NiRhAl₄ (R-3m) by PBE → volume 16 Å³/atom
Mn₆ZnInC₂ (Fm-3m) by r²SCAN → volume 13 Å³/atom
NiMnVO5 (C2/c) by PBE+U → volume 12 Å³/atom
NiZr₂S₄ (P-3m1) by r2SCAN+rVV10 → volume 19 Å³/atom
Hf₂OS (P6₃/mmc) by PBE → volume 14 Å³/atom
HfAsTe (Immm) by r²SCAN → volume 23 Å³/atom
Mn₂Fe₄Ir₃Pt₃ (P4/mmm) by PBE → volume 14 Å³/atom
NaSr₄O₄F (I4/m) by HSEsol → volume 16 Å³/atom
La₂MgN (Cmcm) by r²SCAN → volume 25 Å³/atom
ErPtAl (P-62m) by PBE → volume 20 Å³/atom
TaVO₅ (Pnma) by r2SCAN+U → volume 16 Å³/atom; vs experiment: volume = 16.19 Å³/atom (diffraction)
CaCoRh₂Si₂ (Cmmm) by r²SCAN → volume 15 Å³/atom
Na₂Tl₁₀O₅I₂ (C2/m) by r2SCAN+rVV10 → volume 26 Å³/atom
NaLa(CO₃)₂ (Pmc2₁) by PBE → volume 12 Å³/atom
MoFeP (Pnma), spin-unpolarized by r²SCAN → volume 12 Å³/atom
LaRu₃Be₂ (P6/mmm) by r²SCAN → volume 15 Å³/atom